Simulation summary

Formula, Space group, System, Theory, Remark, Volume per atom [Å3/atom], expt.
Hf₃Ti₂N₅, R-3m, -0.5% uniaxial strain along [11-20], MACE-MPA-0 (machine-learned potential), -, 10.9, -
LaCo₂B₂, I4/mmm, +0.8% biaxial strain in the (001) plane, r²SCAN, -, 13.3, -
Ag₅PS₄Cl₂, Amm2, -, PET-MAD-S 1.6 (machine-learned potential), -, 21.6, volume 21.53 Å³/atom (diffraction)
pyrite-type ruthenia, -, -, LDA, -, 9.2, RuO2 (P42/mnm): volume 10.45 Å³/atom (diffraction)
BaSrTi2O6, Amm2, -1.5% biaxial strain in the (001) plane, rigid-ion Morse (force field), doubtful, 12.3, -
pyrite-type ruthenium diselenide, -, -, PBE+D3(BJ), -, 17.4, volume 17.42 Å³/atom (diffraction)
Ta₂S₅, C2/m, at 0.5 GPa, PET-OMAD-S (machine-learned potential), doubtful: it relaxed to a cell whose proportions differ from the given one's by over 8%, 23.7, -
Pb3ZrTi2O9, P4/mmm, -, MACE-MPA-0 (machine-learned potential), -, 13.4, -
cubic scandium(III) nitride, -, -, GGA-PBE, -, 11.4, volume 10.94 Å³/atom (diffraction)
Ga₃As₂Sb, P3m1, -, r²SCAN, -, 24.8, -
AgCuAl, P3m1, -, GGA-PBE, -, 15.3, -
cubic SrTiO3, Pm-3m, -, GGA-PBEsol, -, 11.9, volume 11.85 Å³/atom (diffraction)
BaHgO₂, R-3m, -, r²SCAN, -, 23.8, BaHgO2 (P6322): volume 20.59 Å³/atom (diffraction)
MoAl2, I4/mmm, -, GGA-PBEsol, -, 15.1, -
PbGe₂, P-3m1, -, PET-OMAD-S (machine-learned potential), -, 28.6, -
fcc Ir, Fm-3m, at 1.5 GPa, revTPSS, -, 14.0, Ir (Fm-3m) at ambient pressure: volume 14.15 Å³/atom (diffraction)